Formula & Space group & experiment & Theory & Result \\
\hline
hexagonal KLiSO$_4$ & - & density 2.393 g/cm³ (293 K) & DFT (r2SCAN) & crystallographic density D$_x$ 2.40 g cm⁻³; decomposition energy ΔE$_d$ (compound minus competing phases) -7 meV/atom; cohesive energy per atom 4.44 eV per atom \\
trigonal Cs$_3$Ba$_6$Ge$_2$Cl$_7$ & P-31m & - & r2SCAN+rVV10 & calculated band-gap energy 0.24 eV \\
nine-layer rhombohedral BaRuO$_3$ & - & - & DFT-PBE & enthalpy of formation -1.81 eV per atom \\
hexagonal palladium zinc silicide Pd$_6$ZnSi$_2$ & P-62m & - & DFT (r2SCAN) & net magnetic moment μ 0.00 μB per atom \\
monoclinic Tl$_3$SbTeSe$_2$ & Cm & - & hybrid DFT (HSE06) & calculated band-gap energy 1.20 eV \\
monoclinic silver chromium fluoride Ag$_3$Cr$_2$F$_{12}$ & C2/m & - & r2SCAN+U & volume per atom 20.3 Å³ per atom \\
cubic intermetallic NaAl$_2$ & Fd-3m & - & DFT (r2SCAN) & calculated band-gap energy 0.00 eV \\
monoclinic Co(SO$_4$)F & C2/c & - & r2SCAN+U & volume per atom 12.0 Å³ per atom \\
cubic RbI$_2$Br & P2$_1$3 & - & r2SCAN+rVV10 & elastic shear modulus 4 GPa; Young's modulus 10 GPa \\
tetragonal zirconium tantalum selenide ZrTaSe & P4/nmm & - & r2SCAN+rVV10 & enthalpy of formation -0.93 eV per atom \\
1T-MnO$_2$ & - & MnO2 (P42/mnm): volume 9.30 Å³/atom (diffraction) & r2SCAN+rVV10 & volume per atom 10.4 Å³ per atom \\
CoAsP2 & Immm & - & r2SCAN+rVV10 & net magnetic moment μ 0.00 μB per atom \\
monoclinic cesium tin sulfide Cs$_2$Sn$_2$S$_5$ & C2/c & - & r2SCAN+rVV10 & volume per atom 30.7 Å³ per atom \\
monoclinic cesium thallium fluoride CsTlF$_2$ & P2$_1$/m & - & r2SCAN+rVV10 & crystallographic density D$_x$ 6.67 g cm⁻³; cohesive energy per atom 3.62 eV per atom \\
tetragonal vanadium oxide V$_2$O$_5$ & P4/nmm & V2O5 (Pmmn): volume 12.91 Å³/atom (diffraction) & r2SCAN+U & volume per atom 12.8 Å³ per atom \\
monoclinic LiCa$_4$MnRu$_2$O$_{12}$ & P2$_1$/c & - & hybrid DFT (HSE06) & E$_g$ (HSE06) 0.00 eV \\